compound & symmetry & system & functional & remark & result & measured \\
\hline
Cu$_{3}$Ni$_{3}$Sn$_{2}$ & Fmmm & +3% isotropic strain within the (100) plane & optB88-vdW & - & density of states within about 0.2 eV of the Fermi energy 0.547 states/eV per atom & - \\
BeZn$_{4}$Se$_{2}$Te$_{3}$ & Cm & pressure: 3 GPa & DD-r2SCANH & - & calculated min. direct gap 2.676 eV & - \\
Ni$_{3}$In$_{2}$Sb & P6/mmm & - & DFT-HSE06 & doubtful: it includes the strain energy of another functional's geometry & formation enthalpy -0.21 eV per atom & - \\
YZnSn$_{2}$ & P4/nmm & +1% isotropic strain within the (001) plane & rev-vdW-DF2 & - & density of states within about 0.2 eV of the Fermi energy 0.437 states/eV per atom; strain energy E$_{s}$ 1.802 meV/atom; avg. in-plane stress (+ = tension) 1.264 GPa & - \\
CdHg$_{2}$Se$_{3}$ & Cmc2$_{1}$ & - & Stillinger-Weber (force field) & - & bulk modulus B$_{0}$ 52 GPa & - \\
LiAl2BiO6 & R3 & - & DFT-r2SCAN & - & static k value 12.4 & - \\
GaAlS$_{2}$Se & Cm & +1% equibiaxial strain in (100), other strain components zero & rVV10 & - & calculated min. direct gap 1.608 eV & - \\
BiInSb$_{2}$Te$_{6}$ & Imm2 & - & DFT-r2SCAN & - & frequency of the lowest Γ-point optical mode (negative values denote imaginary frequencies) 23.21 cm-1 & - \\
Fe2CoPd2Ni & P4mm & - & DFT-PBEsol & - & density of states within about 0.2 eV of the Fermi energy 0.968 states/eV per atom; spin polarization near the Fermi level -67.35 %; Voigt–Reuss–Hill shear modulus 93.64 GPa; VRH-averaged elastic modulus E 244.2 GPa; single-crystal elastic constant C11 379.1 GPa; single-crystal elastic constant C12 76.29 GPa & - \\
Ta4GeSn3 & P-43m & - & DFT-r2SCAN & without LO-TO splitting & top zone-centre optical mode 242 cm-1 & - \\
anatase TiO$_{2}$ & I4$_{1}$/amd & uniaxial strain ε = +0.5% along [110] & DFT-PBEsol & - & V/N 11.3 Å³ per atom & unstrained TiO2 (I41/amd): volume = 11.36 Å³/atom (diffraction) \\
Sc$_{2}$Ag$_{3}$ & I4/mmm & pressure: 7.5 GPa & DFT-PBEsol & - & V/N 17.4 Å³ per atom & - \\
LaCuIn$_{3}$ & I4mm & - & r2SCAN+SOC & - & calculated VBM–CBM gap 0.00 eV & - \\
Mn$_{3}$FeAl$_{4}$ & P4/mmm & +3% isotropic strain within the (110) plane & DFT-PBEsol & - & cell length a 2.846 Å; c-axis lattice parameter 12.56 Å; D$_{calc}$ 5.370 g cm⁻³; nearest-neighbor distance averaged over all atoms 2.493 Å; minimum distance from Mn to its nearest neighbors 2.543 Å; first-shell Mn bond distance (max.) 3.246 Å & - \\
Ag$_{2}$NiCu & P4/mmm & - & DFT (LDA) & - & V/N 13.4 Å³ per atom & - \\
ordered Cd$_{0.8}$Mg$_{0.2}$Te & R3m & - & DFT-r2SCAN & - & CBM effective mass 0.11 m₀ & - \\
ordered GaTe$_{0.125}$Se$_{0.875}$ & P3m1 & - & r2SCAN+D3(BJ) & - & hole effective mass (harmonic mean over directions) 0.284 m₀ & - \\
CaCrOTe & Pmn2$_{1}$ & - & DFT-r2SCAN & doubtful & V/N 21.3 Å³ per atom & - \\
AuAsS2 & Cm & - & r2SCAN+D3(BJ) & - & average nearest-neighbor distance at the 4-coordinate As site 2.315 Å & - \\
Mn & R-3m & - & CHGNet 0.3.0 (machine-learned potential) & - & V/N 10.7 Å³ per atom & Mn (I-43m): volume = 12.20 Å³/atom (diffraction) \\
VPt3 & Pm-3m & +1% uniaxial strain along [111] & DFT-r2SCAN & - & V/N 14.9 Å³ per atom & unstrained VPt3 (Pm-3m): volume = 14.59 Å³/atom (diffraction) \\
Ti$_{2}$Ta$_{2}$N$_{3}$ & I4/mmm & - & PET-OMat-S (machine-learned potential) & - & Voigt–Reuss–Hill shear modulus 157.8 GPa; VRH-averaged elastic modulus E 397.8 GPa; single-crystal elastic constant C11 517.0 GPa; single-crystal elastic constant C12 131.1 GPa; single-crystal elastic constant C13 146.0 GPa; single-crystal elastic constant C33 622.2 GPa & - \\
Co$_{2}$AuSn$_{2}$ & P3m1 & pressure: 3 GPa & DFT (LDA) & - & density of states within about 0.2 eV of the Fermi energy 0.934 states/eV per atom; spin polarization near the Fermi level -8.45 %; maximum site-projected spin moment 0.150 μ_B & - \\
TiCo2P2 & P-3m1 & - & DFT-r2SCAN & - & c-axis resistivity–mean free path product 11.29 10⁻¹⁶ Ω m² & - \\
Ti$_{2}$MoSn & Cmcm & - & DFT-r2SCAN & doubtful & EPC constant λ 0.151; electron MFP at 300 K 8.621 nm & - \\
chalcopyrite ZnSnSb$_{2}$ & - & - & PET-OMAD-S (machine-learned potential) & - & V/N 30.9 Å³ per atom & - \\
Mg$_{2}$ScAl$_{3}$O$_{8}$ & Cm & - & DFT-r2SCAN & - & frequency of the lowest Γ-point optical mode (negative values denote imaginary frequencies) 65.14 cm-1; mean high-frequency relative permittivity 3.406; directionally averaged long-wavelength refractive index 1.845 & - \\
Fr$_{2}$CuAgTiS$_{4}$ & C222 & uniaxial strain ε = +1% along [010] & DFT-PBEsol & - & calculated VBM–CBM gap 1.48 eV & - \\
CdZn$_{2}$S$_{2}$Se & I-4m2 & pressure: 2 GPa & MS0 & - & V/N 22.0 Å³ per atom & - \\
CsAuCuTe2 & Cmme & - & DFT-HSE06 & doubtful: it relaxed to a cell whose proportions differ from the given one's by over 8% & elastic Debye temperature θ$_{D}$ 106.8 K & - \\
HfRhP & F-43m & - & SevenNet-l3i5+D3(BJ) (machine-learned potential) & - & V/N 17.0 Å³ per atom & - \\
NbRh$_{2}$Zn & Fm-3m & - & HSEsol+SOC & - & density of states within about 0.2 eV of the Fermi energy 0.550 states/eV per atom; ⟨v$_{F}$⟩ 3.635 10⁵ m/s & - \\